Simulation summary

According to PBE, a neutral Hf vacancy (site 3 of 3) in rhombohedral Hf5CN4 (R-3m, No. 166) (30-atom cell) has an average outward displacement of the defect's nearest neighbors of 0.075 Å and a maximum displacement of a host atom from its unrelaxed position of 0.077 Å.
At the PBEsol level, cubic NbNiSi (F-43m, No. 216) (remark: doubtful: it includes the strain energy of another functional's geometry) shows a formation energy of -0.43 eV/atom.
At the AM05 level, a neutral Li interstitial in Sc3InN4 (Pmmm) (32-atom cell, from the pure elements) (remark: doubtful: it includes the strain energy of another functional's geometry) shows an energy of formation of 2.46 eV.
At the r2SCAN level, a Nb atom occupying a Ta lattice site in a sheet of TaMoSe4 (16.7% Nb) shows a work function φ of 5.59 eV.
At the PBEsol level, a neutral N interstitial in KH2N (P21/m) (32-atom cell) shows a total spin moment ms of the cell of 1 μB and a maximum site-projected spin moment of 0.409 μB.
According to PBE, a neutral Mg vacancy in MgPt2In3 (R3m) (24-atom cell, from the pure elements) has an energy of formation of 2.05 eV.
At the vdW-DF-cx level, a Ge atom occupying a N lattice site (site 1 of 2) in beta-Si3N4 (P6_3/m, No. 176) (1 in 16) (remark: doubtful: it includes the strain energy of another functional's geometry) shows a substitution energy E_sub of 7.21 eV.
According to PBE+D3(BJ), a (101) slab of tetragonal Na2Zn (I4/mcm, No. 140) (6.7 Å film) has a work function φ of 2.94 eV.
At the HSE06@PBE level, a (10-11) slab of trigonal CaCd2Sb2 (P-3m1, No. 164) (14.2 Å film) shows a theoretical band-gap energy of 1.03 eV.
At the revTPSS level, a Ta atom occupying a Ti lattice site in tetragonal TiNiSi2 (P4/mmm, No. 123) (1 in 8) shows a near-Fermi-level density of states (DOS, window half-width ≈ 0.4 eV) of 0.495 states/eV per atom.
At the PET-OMAD-S (machine-learned potential) level, a (11-20) slab of trigonal InAlPSb (P3m1, No. 156) (4.3 Å film) shows a surface formation energy of 0.41 J m-2.
At the HSEsol level, a (110) slab of ZnTe (13.1 Å film) shows a theoretical band-gap energy of 2.35 eV. Experiment gives bulk ZnTe (cubic, F-43m) a band gap of 2.26 eV (300 K).
At the r2SCAN level, trigonal GaSb (P3m1, No. 156) shows a theoretical largest energy gap near the Fermi level of 0.379 eV and a theoretical ε(lowest unoccupied) − ε(highest occupied) of 0.379 eV. Measurements on GaSb (zinc blende, F-43m) find a band gap of 0.81 eV (0 K, low-temperature photoluminescence).
According to HSE06@PBE, a (11-20) slab of trigonal ordered AlAs0.5Sb0.5 (P3m1, No. 156) (4.2 Å film) has a VBM depth below vacuum of 5.82 eV.
At the r2SCAN level, a (001) slab of B20 RhSi (P2_13, No. 198) (9.4 Å film) (remark: doubtful: it includes the strain energy of another functional's geometry) shows a surface formation energy of 1.51 J m-2.
At the HSE06 level, trigonal ordered GaSe0.75S0.25 (P3m1, No. 156) (under -2.4% of biaxial strain in the (0001) plane) shows a theoretical largest energy gap near the Fermi level of 2.128 eV and a theoretical ε(lowest unoccupied) − ε(highest occupied) of 2.128 eV.